First-principles data

KLi₂P (space group R-3m) / DFT (LDA) / calculated smallest direct gap 0.491 eV
B19′ NiTi / DFT-PBEsol / volume 13 Å³/atom [measured: volume 13.69 Å³/atom (diffraction)]
MgInAlSe₂S₂ (space group C2) / r²SCAN+D4 / static dielectric constant 8
CsYIn2I4Br2 (space group P1), +2% uniaxial strain along [001] / GW (G0W0 from r²SCAN) / calculated band gap 3.9 eV
TiSi₂C₃ (space group P3m1), at 15 gigapascals / evGW0@r²SCAN / calculated band gap 1.7 eV
LuNiCuZn (space group R3m) / BEEF-vdW / density of states within about 0.2 eV of the Fermi level 0.544 states/eV per atom / mean Fermi velocity 5.612 10⁵ m/s
BaScCu2Si2 (space group P-3m1) / MACE-MPA-0 (machine-learned potential) / bulk modulus 64 GPa
Li₂HgSiSe₄ (space group I-4) / DFT-HSE06 / calculated smallest direct gap 2.934 eV